Simulation summary

[DFT-r2SCAN] Sr₃Cu₂Sc₂O₅S₂ (I4/mmm): theoretical direct gap Eg^dir = 2.26 eV; vs experimental value: band gap = 3.1 eV
[DFT-r2SCAN] (110)-oriented Ti₃Zn₂O surface (P4₁32): surface formation energy = 2.05 J/m2
[DFT-PBEsol] (110)-oriented Mn₂FeSi surface (F4̄3m): vacuum work function = 4.78 eV
[DFT-r2SCAN] Ta₄Ir (I4/m): compression modulus = 240 GPa
[DFT-HSE06] SZO (SrZrO₃) (Cmcm): formation enthalpy = -3.41 eV per atom; vs experimental value: SrZrO3 (Pnma): formation enthalpy = -1767.3 kJ/mol (298 K)
[r²SCAN+rVV10] Al2CS (I-42d): theoretical direct gap Eg^dir = 2.02 eV
[DFT-HSE06] La₃₆W₅SeO₇₂ (P1̄): theoretical bandgap = 4.34 eV
[vdW-DF3-opt2] Si₃TeS₂ (P3m1): formation enthalpy = 0.04 eV per atom
[QSGW with the vertex] KAgZrS₃ (P2₁/m): bandgap Eg (QSGW + vertex) = 2.06 eV, minimum vertical gap Eg,dir at the vertex-corrected QSGW level = 2.15 eV
[r²SCAN+rVV10] (100)-oriented RbCuTe₂ surface (P2₁/c): E_vac − E_VBM = 2.84 eV
[DFT-r2SCAN] Cd₃BeS₄ (I4̄2m): vertical energy gap from the conduction band edge to the next band up = 1.63 eV, closest approach in energy of the top valence band to the next lower band around the VBM = 0.00 eV, minimum eigenvalue of the hole effective-mass tensor = 0.83 m₀, largest principal effective mass of holes = 0.90 m₀, splitting between the spin-up and spin-down valence band maxima = 0.00 eV, splitting between the top two valence bands at the VBM = 0.00 eV
[DFT-r2SCAN] Nb₃Be₂B₂ (Immm): formation enthalpy = -0.61 eV per atom
[r²SCANh] wolframite-type manganese molybdate: theoretical direct gap Eg^dir = 2.34 eV, theoretical Eg (with SOC) = 2.24 eV, volumetric mass density = 5.28 g/cm³, energy relative to competing phases = -89 meV per atom; vs experimental value: MnMoO4 (C2/m): density = 4.05 g/cm³
[DFT-r2SCAN] GdDyC₄ (Cmmm): formation enthalpy = -0.34 eV per atom
[DFT-r2SCAN] CeGa₃ (P6₃/mmc): formation enthalpy = -0.60 eV per atom
[DFT-r2SCAN] YAl2Si2 (P-3m1), (10-13) surface: surface formation energy = 0.89 J/m2
[DFT-r2SCAN] (112)-oriented ThPt₂Al₂ surface (P4/nmm): surface formation energy = 1.41 J/m2
[r²SCAN+rVV10] Cu₂PdTe₆ (P3̄1m), neutral vacancy on the tellurium sublattice (V_Te): change in net spin moment caused by a single vacancy = 0.00 Bohr magnetons
[DFT-r2SCAN] PrRuSnH₂ (P6₃/mmc): cell volume per atom = 15.5 Å^3/atom
[DFT-r2SCAN] (011)-oriented Zr₅TiN₆ surface (Cmcm): vacuum work function = 3.63 eV
[DFT-r2SCAN] HgZn7Sn8As16 (I-4), (110) surface: surface formation energy = 0.75 J/m2
[HSE06 with spin-orbit coupling] α-germanium monosulfide: theoretical bandgap = 1.68 eV; vs experimental value: band gap = 1.6 eV
[DFT-r2SCAN] Ni7Si3 (C2/m), interstitial Be (remark: with the framework broken): interstitial beryllium binding energy = -0.81 eV
[DFT-r2SCAN] one-dimensional long-period superstructure PdCu3 (P4/mmm): volumetric mass density = 9.96 g/cm³, energy relative to competing phases = -14 meV per atom, E_coh = 4.05 eV per atom, electronic density of states at the Fermi level N(EF) = 0.26 per eV per atom